First-principles data

A free-standing 2D crystal of BiSnSbTe4 in R3m, #160 (number of layers: 1) was studied in LDA (remark: doubtful), where its conduction band minimum below the vacuum level equals 4.45 eV. A (110) slab of Na2HgO2 (sodium mercury oxide) in I4/mmm, #139 (t_film = 9.8 Å) was studied in vdW-DF-cx, where its conduction band minimum below the vacuum level equals 2.65 eV. A (110) slab of zinc blende AlAs (t_film = 10.1 Å) was studied in PW91, where its conduction band minimum below the vacuum level equals 4.52 eV. Measurements on AlAs (F-43m) find an electron affinity of 3.5 eV (approximate value). The (110) surface of chalcopyrite CdGeAs2 in I-42d (8.4 Å film) was studied in PBE, where its conduction band minimum below the vacuum level equals 4.34 eV. Within r²SCAN, a (110) slab of cubic ZnSe (t_film = 6.0 Å) is found to have a conduction band minimum below the vacuum level of 3.49 eV. In experiments on the (110) surface of ZnSe (F-43m), the electron affinity is 4.12 eV ((110) face, photoemission ionisation energy minus band gap). Within HSE06@PBE, the (110) surface of Li4NH in I41/a (5.1 Å film) is found to have a conduction band minimum below the vacuum level of 1.50 eV. Within rSCAN, a (0001) slab of hexagonal-diamond Ge in P63/mmc, #194 (d_slab = 10.0 Å, hydrogen termination) is found to have a conduction band minimum below the vacuum level of 4.23 eV. A (11-20) surface slab of CaMg2Bi2 intermetallic (ca. 10 Å thick, outermost bismuth exchanged for arsenic) was studied in HSE06, where its conduction band minimum below the vacuum level equals 3.03 eV. Within PW91, the (001) surface of ramsdellite MnO2 in Pnma (7.0 Å film) (remark: not the ground state) is found to have a conduction band minimum below the vacuum level of 5.85 eV. When MnO2 (β, P42/mnm) is measured, the electron affinity is 5.29 eV (pyrolytic, high vacuum after heat treatment). Within PBE, the (11-20) surface of GeSi3C3Sn in P3m1 (6.7 Å film) is found to have a conduction band minimum below the vacuum level of 4.06 eV. A (010) slab of Ti2N2O in Cc, #9 (t_film = 5.1 Å) was studied in LDA, where its conduction band minimum below the vacuum level equals 4.67 eV. A (11-20) slab of La2FeAlO6 (lanthanum iron aluminum oxide) in R-3, #148 (t_film = 11.1 Å) was studied in HSEsol (remark: not the ground state), where its conduction band minimum below the vacuum level equals 3.39 eV. Within PBEsol, a (100) slab of CsCNS in Pnma, #62 (t_film = 12.3 Å) is found to have a conduction band minimum below the vacuum level of 1.38 eV. Within PBE, a free-standing 2D crystal of GeS2 is found to have a conduction band minimum below the vacuum level of 4.33 eV. Within PBE, the (010) surface of LuScAlN3 in Imm2 (9.0 Å film) is found to have a conduction band minimum below the vacuum level of 2.89 eV. Within LDA, a free-standing 2D crystal of MgPbO2 (magnesium lead oxide) in P4mm, #99 (2 layers thick) (remark: doubtful) is found to have a conduction band minimum below the vacuum level of 2.06 eV. Within WC, a free-standing 2D crystal of InTe (indium telluride) is found to have a conduction band minimum below the vacuum level of 4.17 eV. A sheet of Pt4Tl2Bi3I3 in Cm (2 layers) was studied in r2SCAN+D3(BJ) (remark: doubtful), where its conduction band minimum below the vacuum level equals 3.84 eV. Within HSE06@PBE, a (110) slab of Rb2SiF6 in Fm-3m, #225 (t_film = 9.2 Å) is found to have a conduction band minimum below the vacuum level of 1.23 eV. Within r²SCAN, a (11-20) slab of Al2CTe in R3m, #160 (t_film = 9.1 Å) is found to have a conduction band minimum below the vacuum level of 3.81 eV. A free-standing 2D crystal of Al6Te3Se2S was studied in LAK (remark: doubtful), where its conduction band minimum below the vacuum level equals 3.31 eV. A (001) slab of CaMoO4 (calcium molybdenum oxide) in I41/a, #88 (t_film = 8.3 Å) was studied in r²SCAN, where its conduction band minimum below the vacuum level equals 3.97 eV. A sheet of Bi2Te3 in R-3m (2 layers) was studied in r²SCAN, where its conduction band minimum below the vacuum level equals 4.32 eV. Measurements on Bi2Te3 (R-3m) find an electron affinity of 5.2 eV. The (010) surface of TiGeO4 in Cmmm (6.5 Å film) was studied in vdW-DF2, where its conduction band minimum below the vacuum level equals 6.37 eV.